Simulation summary

Q: What does PBE+D3(BJ) give for trigonal Ag2Bi3 (space group P-3m1, trigonal)?
A: The volume is 27.1 Å³/atom.

Task: estimate the GW (G0W0 from PBE) result for monoclinic SSeSn4Te2 (space group Pm, monoclinic).
Answer: computed E_g 0.96 eV

Task: estimate the HSE06@PBE result for Li2TaNbO6 (space group C2) (+1% uniaxial strain along [010]).
Answer: computed E_g 5.76 eV

Q: What does GGA-PBE give for tetragonal AlNaTe2 (space group I4/mcm, tetragonal) (remark: doubtful)?
A: The reciprocal of the direction-averaged inverse hole effective mass is 0.657 m_e.

Task: estimate the GGA-PBEsol result for TiOs (space group Pm-3m) (on the lattice of HfOs) (remark: without LO-TO splitting).
Answer: highest optical phonon frequency at Γ 144 cm-1

Task: estimate the WC result for monoclinic Ge5Pb (space group P2_1, monoclinic) (remark: doubtful: it includes the strain energy of another functional's geometry).
Answer: formation enthalpy 0.18 eV per atom

Q: What does GGA-PBEsol give for monoclinic As8BGa7 (space group Pm, monoclinic)?
A: The wavenumber of the lowest-lying optical phonon at the Brillouin zone centre (negative if imaginary) is 54.29 cm-1.

Q: What does PET-MAD-S 1.6 (machine-learned potential) give for ZnSnPAs (space group I212121) (+2% biaxial strain in the (001) plane, other dimensions held)?
A: The total energy per atom referenced to zero strain is 8.171 meV/atom and the mean in-plane normal stress in the tension-positive convention is 2.596 GPa.

Q: What does GGA-PBEsol give for hexagonal CNa4SSr (space group P-6m2, hexagonal)?
A: The volume is 23.2 Å³/atom.

Task: estimate the r2SCAN+D3(BJ) result for hexagonal Mg2SbSe2 (space group P6_3/mmc, hexagonal) (remark: doubtful).
Answer: mean density of states in a window of roughly ±0.2 eV centred on E_F 0.699 states/eV per atom

Q: What does GGA-PBEsol give for B2 nickel monoaluminide (on the lattice of NiMn) (remark: without LO-TO splitting)?
A: The highest optical phonon frequency at Γ is 299 cm-1.

Q: What does GGA-PBE give for tetragonal SSeZn2 (space group P-4m2, tetragonal)?
A: The computed E_g (direct) is 1.475 eV.

Q: What does r2SCAN+rVV10 give for tetragonal FeRu (space group P4/mmm, tetragonal) (-0.5% uniaxial strain along [100]) (remark: doubtful)?
A: The volume is 11.7 Å³/atom.

Task: estimate the MACE-MPA-0 (machine-learned potential) result for monoclinic CdMg2Te4Zn (space group Pm, monoclinic).
Answer: formation enthalpy -0.69 eV per atom

Task: estimate the GGA-PBE result for hexagonal CuIr (space group P-6m2, hexagonal) (on the lattice of NiCu).
Answer: mean density of states in a window of roughly ±0.2 eV centred on E_F 0.924 states/eV per atom, Fermi velocity averaged over the Fermi surface 3.759 10⁵ m/s, direction-averaged Drude plasma frequency 7.012 eV, basal-plane Drude plasma energy ħω_p 7.853 eV, unscreened plasma frequency along c 4.916 eV and orientation-averaged ρλ product 5.891 10⁻¹⁶ Ω m²

Task: estimate the GGA-PBE result for tetragonal CaHfO2S (space group P4/mmm, tetragonal) (at 6 GPa).
Answer: ΔV/V_0 -4.640 %

Q: What does GGA-PBEsol give for rhombohedral C4NbTa2Ti (space group R3m, rhombohedral)?
A: The formation enthalpy is -0.75 eV per atom.

Q: What does HSE06 give for a nanosheet of tungsten(IV) sulfide (+2% biaxial strain in its plane)?
A: The conduction band minimum below the vacuum level is 4.36 eV.

Task: estimate the GGA-PBE result for rhombohedral C4Mo2TaV (space group R3m, rhombohedral) (-4.5% biaxial strain in the (10-10) plane).
Answer: lattice parameter c 28.59 Å, calculated density 10.01 g/cm^3, mean NN distance 2.102 Å, shortest C nearest-neighbour distance 2.039 Å, maximum first-shell C–neighbour separation r_max 2.232 Å and out-of-plane strain ε_⊥ for the (10-10) orientation 4.067 %

Q: What does GGA-PBE give for tetragonal N2TiZr (space group P4/mmm, tetragonal) (-0.5% uniaxial strain along [001])?
A: The mean density of states in a window of roughly ±0.2 eV centred on E_F is 0.428 states/eV per atom, the total energy per atom referenced to zero strain is 0.442 meV/atom and the uniaxial stress (+ tensile, − compressive) is -2.364 GPa.

Q: What does GGA-PBE give for monoclinic ClN2PTa2 (space group Pc, monoclinic) (+1% biaxial strain in the (010) plane)?
A: The mean density of states in a window of roughly ±0.4 eV centred on E_F is 0.275 states/eV per atom, the total energy per atom referenced to zero strain is 2.301 meV/atom and the mean in-plane normal stress in the tension-positive convention is 2.634 GPa.

Task: estimate the GGA-PBE result for a nanosheet of germanium(II) iodide.
Answer: mean NN distance 3.034 Å, z_max − z_min of the atomic positions 3.488 Å, cell parameter a 4.300 Å and average of the 6 shortest interatomic distances from the Ge site 3.034 Å

Q: What does GGA-PBE give for 2H-germanium?
A: The calculated density is 5.054 g/cm^3, the mean NN distance is 2.489 Å, the cell parameter a is 4.059 Å, the lattice parameter c is 6.688 Å and the average of the 4 shortest interatomic distances from the Ge site is 2.493 Å.
Measurements on Ge (P63/mmc) find a = 3.986, c = 6.577 Å (nanostructure, synchrotron X-ray diffraction). Measurements on Ge (α, Fd-3m) find a density of 5.32 g/cm³.

Q: What does HSE03 give for tetragonal SeTeZn2 (space group P-4m2, tetragonal)?
A: The computed E_g is 1.62 eV.
When ZnSe0.5Te0.5 (alloy, F-43m) is measured, the band gap is 2.12 eV.

Task: estimate the GGA-PBEsol result for Ba3ZrTi2O9 (space group Amm2).
Answer: average electron effective mass 0.74 m_e

Task: estimate the GGA-PBE result for rhombohedral elemental bismuth.
Answer: volume 36.8 Å³/atom
Experiment gives it a volume of 35.38 Å³/atom (diffraction).

Q: What does PBE+D3(BJ) give for hexagonal Mo3ReS8 (space group P-6m2, hexagonal) (-1% uniaxial strain along [11-20])?
A: The mean density of states in a window of roughly ±0.4 eV centred on E_F is 0.248 states/eV per atom, the total energy per atom referenced to zero strain is 1.006 meV/atom and the uniaxial stress (+ tensile, − compressive) is -1.857 GPa.

Task: estimate the vdW-DF-C09 result for tetragonal BaOSeSr (space group P4/mmm, tetragonal) (at 6 GPa).
Answer: volume 24.3 Å³/atom

Task: estimate the r²SCAN result for MoSiC2 (space group P-4m2).
Answer: mean density of states in a window of roughly ±0.2 eV centred on E_F 0.677 states/eV per atom and Fermi velocity averaged over the Fermi surface 3.807 10⁵ m/s

Task: estimate the GGA-PBE result for orthorhombic Ba3O7Ti2 (space group Fmm2, orthorhombic) (+2% biaxial strain in the (001) plane, other dimensions held).
Answer: average electron effective mass 1.15 m_e

Q: What does SevenNet-0+D3(BJ) (machine-learned potential) give for trigonal Hf2O6Ti (space group P-3m1, trigonal)?
A: The formation enthalpy is -3.36 eV per atom.

Task: estimate the PBE+U result for Li4FeAl3O8 (space group R-3m).
Answer: magnetization M 0.31 μB/atom